rock-salt LaO (Fm-3m): calculated and measured properties

### Lattice constant a
| source | value | notes |
|---|---|---|
| expt. | 5.144 Å | powder |
| expt. | 5.145 Å | polycrystal, 295 K, synchrotron powder XRD |
| DFT (PBEsol) | 5.099 Å | calculated |
| DFT (r2SCAN) | 5.149 Å | calculated |
| DFT (PBE) | 5.159 Å | calculated |

### Band gap
| source | value | notes |
|---|---|---|
| expt. | 0 eV | NaCl type, metallic, no gap |
| HISS+SOC | 0.00 eV | calculated |
| AM05 | 0.00 eV | calculated |
| DFT (PBE) | 0.00 eV | calculated |
| rVV10 | 0.00 eV | calculated |
| DFT (r2SCAN) | 0.00 eV | calculated |
| SCAN | 0.00 eV | calculated |
| r²SCAN+rVV10 | 0.00 eV | calculated |
| LAK | 0.00 eV | calculated |
| PW91 | 0.00 eV | calculated |
| TM | 0.00 eV | calculated |
| rSCAN | 0.00 eV | calculated |
| r²SCAN+D3(BJ) | 0.00 eV | calculated |

### Debye temperature
| source | value | notes |
|---|---|---|
| expt. | 305 K | polycrystal, calorimetric, normal-state heat capacity |
| PET-MAD-S 1.6 (machine-learned potential) | 371.3 K | calculated |
| AM05 | 389.9 K | calculated |
| DFT (PBEsol) | 392.1 K | calculated |
| PW91 | 384 K | calculated |
| DFT (r2SCAN) | 381 K | calculated |

### Electron-phonon coupling
| source | value | notes |
|---|---|---|
| expt. | 0.68 | polycrystal, by McMillan's formula, McMillan equation |
| DFT (PBEsol) | 0.565 | calculated |
| linear response in PBEsol | 0.56 | calculated |
| linear response in r²SCAN | 1.12 | calculated |

### Resistivity at 300 K
| source | value | notes |
|---|---|---|
| expt. | 270 μΩ cm | NaCl type, 300 K |
| DFT (PBEsol) | 15.34 μΩ cm | calculated |
| phonons alone in r²SCAN, at 300 K | 32.19 μΩ cm | calculated |